Crystal & Space group & Theory & Result & observed \\
\hline
KICl4 & I4/mcm & r2SCAN & high-frequency dielectric constant ε∞ (r2SCAN) 3.46 & - \\
ScMoB₃ & Cmcm, No. 63 & anisotropic Eliashberg theory in r²SCAN & anisotropic Migdal–Eliashberg critical temperature Tc calculated with r²SCAN 0.2 K & - \\
Nb₄C₃ & Pm-3m, No. 221 & phonons alone in PBEsol, at 300 K & electronic mean free path ℓ at T = 300 K 3.7 nm & - \\
rutile-type ZrO₂ & - & r2SCAN & net magnetic moment μ 0.00 Bohr magnetons per atom & - \\
NaLi₂P₂ & I4/mmm, No. 139 & PBEsol & logarithmic average phonon frequency ω_log 20.8 meV; product λ⟨ω²⟩ of EPC constant and mean square phonon frequency 232 meV² & - \\
Rb₂SBr₆ & Fm-3m, No. 225 & r²SCAN with spin-orbit coupling & spin-orbit split-off energy ΔSO (r2SCAN) 0.270 eV; r2SCAN spin splitting at the valence band maximum 0.000 meV; valence-band-edge Rashba constant calculated with r²SCAN 0.00 eV Å; r2SCAN spin splitting at the conduction band minimum 0.000 meV; CBM Rashba splitting parameter calculated with r²SCAN 0.00 eV Å & - \\
RbB2F7 & C2/c & r²SCAN+rVV10 & net magnetic moment μ 0.00 Bohr magnetons per atom & - \\
SrCdGeSe₄ & Ama2, No. 40 & r²SCAN, static, by perturbation theory & powder-averaged static SHG coefficient 17.72 pm/V; maximum co-polarised NLO coefficient d in the static limit 27.18 pm/V & - \\
BeMn₂Si₂O₇ & P-42₁m, No. 113 & r2SCAN & site magnetic moment (max.) 4.30 μB; magnetisation μ0M 0.00 T; magnetic energy difference ΔE = E_other − EFM (lowest-energy other order) -5 meV per magnetic atom & - \\
Ta₂O₅ & I4₁/amd, No. 141 & PBEsol & volume per atom 13.8 Å^3/atom & Ta2O5 (Pmmm): volume 12.73 Å³/atom (diffraction) \\
Li₅Ti₃Ge₂O₅(BO₃)₅ & P2₁/m, No. 11 & r2SCAN & crystallographic density Dx 3.51 g/cm³; energy relative to competing phases 74 meV atom⁻¹; cohesive energy 5.92 eV atom⁻¹ & - \\
ZnBe(CN₂)₂ & C222, No. 21 & HSE06 & calculated band gap 4.45 eV & - \\